Calculated properties

Q: What does r2SCAN0 give for dolerophanite (copper oxysulfate)?
A: The volume per atom is 11.8 Å^3/atom.
In the lab, it shows a volume of 11.94 Å³/atom (diffraction).

Q: What does vdW-DF-cx give for AlC3Ta4 MAX phase?
A: The incompressibility is 247 GPa.
In experiments on it, the bulk modulus is 260 GPa.

Task: estimate the r2SCAN+D4 result for tetragonal bismuth oxide iodide.
Answer: volume per atom 24.9 Å^3/atom
In the lab, it shows a volume of 24.34 Å³/atom (295 K, diffraction).

Task: estimate the PET-MAD (a learned potential that was trained on r2SCAN), at its own relaxed structure and not DFT's result for cubic antimony(III) oxide in #227.
Answer: volume per atom 18.1 Å^3/atom
Measurements on it find a volume of 17.17 Å³/atom (diffraction).